DFT results

compound, space group, case, theory, remark, result, measured
ScYSiO5, C2, "point defect Cl_O (site 3 of 10), substitution level 1/20", DFT-PBEsol, -, substitution energy 5.61 eV, -
zinc-blende AlP, F-43m, "(110) surface, 9.7 Å film", DFT-HSE06, -, ionization potential 6.22 eV, -
ordered W0.5Mo0.5N, Cm, "neutral point defect v_Mo (site 2 of 2), 24-atom cell, chemical potentials of the pure elements", DFT-PBEsol, -, formation energy -0.70 eV, -
Na3SbO3, I-43m, "neutral Na vacancy, 28-atom cell, from the pure elements", MACE-MPA-0 (machine-learned potential), -, formation energy 2.29 eV, -
NbMoV8Si6, I-42m, -, vdW-DF2, -, density of states within about 0.4 eV of the Fermi level 0.819 states/eV per atom; energy of mixing from NbV4Si3 and MoV4Si3 in the I4/mcm structure -4.862 meV/atom, -
ordered Sn0.5Ge0.5SSe, Cm, "sheet, thickness 1 layer", DFT (LDA), -, ionization potential 6.05 eV, -
ordered PbS0.5Se0.5, R-3m, -, DFT-PBE, -, lattice constant a 4.318 Å; lattice constant c 21.16 Å, -
niobium diarsenide (NbAs2), I4/mmm, "point defect Ti_Nb, 20% Ti substitution", DFT-PBE, -, density of states within about 0.4 eV of the Fermi level 0.504 states/eV per atom, -
tetragonal hafnia(100), -, slab thickness = 8.9 Å, HSE06@PBE, -, calculated band gap 4.90 eV, bulk HfO2 (phase not stated): band gap = 6.0 eV
La2NiSi3, P-6m2, -, SevenNet-l3i5 (machine-learned potential), -, formation energy -0.72 eV per atom, -
tin disulfide (SnS2), I-42d, "(110) surface, slab thickness = 13.6 Å", DFT-r2SCAN, -, surface energy 0.60 J/m², -
SnSiO4, Pmn21, "(100) surface, 7.4 Å film", DFT-PBEsol, -, surface energy 1.64 J/m², -
CuAgAs2Te2, Pmn21, -, DFT-PBE, -, volume 27.6 Å³ per atom, -
AgAlSb4O12, P2/m, "neutral Sb vacancy (site 1 of 2), 36-atom cell", DFT-PBE, doubtful, density of states within about 0.4 eV of the Fermi level 0.412 states/eV per atom, -
molybdenum diselenide (MoSe2), -, "point defect As_Se in a sheet, substitution level 1/24", DFT-PBEsol, doubtful, work function 5.45 eV, -
ordered GeS0.5Se0.25Te0.25, Pm, "neutral point defect v_S (site 1 of 2), 32-atom host supercell", rVV10, -, mean outward shift of the defect site's first shell of neighbours -0.371 Å; largest shift of a host atom 0.417 Å, -
Pd3Ni, C2/c, -, DFT-PBEsol, -, shortest distance between two atoms 2.619 Å, -
lithium hydride (LiH), Fm-3m, "(110) surface, slab thickness = 11.4 Å", DFT-HSE06, -, calculated smallest direct gap 4.116 eV, -
Al4Ba(100), I4/mmm, slab thickness = 6.8 Å, DFT-PBE, doubtful: it includes the strain energy of another functional's geometry, surface energy 0.81 J/m², -
1T-SnSSe, -, "sheet, 4-layer slab", PBE+D3(BJ), -, mean distance to the nearest neighbour 2.642 Å; height between the outermost atoms 20.89 Å; mean spacing of the layers 5.938 Å, -
Ti3Hf2C2N3, R3m, "Cl substituting for N (site 1 of 3), 11.1% Cl", DFT-PBE, -, density of states within about 0.4 eV of the Fermi level 0.303 states/eV per atom, -
Ga4P2SbAs, I-4, -, DFT-PBEsol, -, density 4.936 g/cm³; mean distance to the nearest neighbour 2.406 Å; lattice constant a 5.664 Å; lattice constant c 11.27 Å; mean distance from As to its 4 nearest neighbours 2.471 Å; mean distance from Sb to its 4 nearest neighbours 2.596 Å, -
InGaNAs, P3m1, "neutral Cu interstitial, 32-atom cell", DFT-PBEsol, -, largest shift of a host atom 0.454 Å, -
GaCo3(0001), P63/mmc, slab thickness = 6.1 Å, DFT-PBEsol, -, density of states within about 0.2 eV of the Fermi level 1.292 states/eV per atom; spin polarisation near the Fermi level -68.61 %; largest spin moment on one atom 1.540 μB, -
rock-salt tin(II) telluride, -, -, DFT (LDA), -, bulk modulus 52 GPa, bulk modulus = 37.8 GPa (isotropic average of measured elastic constants)
Al2Mg(100), Cmcm, slab thickness = 4.2 Å, DFT-PBE, -, work function 3.91 eV, -
SnAuIn3(010), Cm, slab thickness = 5.2 Å, WC, -, density of states within about 0.2 eV of the Fermi level 0.429 states/eV per atom, -
AuCuAl2, P21/m, "Pd substituting for Au, 1 in 8", DFT-PBEsol, -, lattice constant a 6.249 Å; lattice constant b 3.092 Å; lattice constant c 6.314 Å; mean distance from the doped site to its 11 nearest neighbours 2.734 Å; change in volume per atom -0.947 %, -
ordered Si0.75Ge0.25C, P-43m, "point defect Li_Ge, substitution level 1/4", DFT-PBEsol, doubtful: it includes the strain energy of another functional's geometry, substitution energy 4.42 eV, -
Al2CdSO3, R-3m, -, DFT-r2SCAN, -, lattice constant a 6.259 Å; lattice constant c 15.29 Å, -
VInC2(10-10), P63mc, slab thickness = 11.8 Å, optB88-vdW, doubtful: it includes the strain energy of another functional's geometry, surface energy 1.71 J/m², -
ordered Mg0.5Zn0.5O(010), Pmmn, slab thickness = 4.2 Å, HSE06@PBE, -, calculated smallest direct gap 3.992 eV, "Mg0.5Zn0.5O (alloy, P63mc): band gap = 4.5 eV (film)"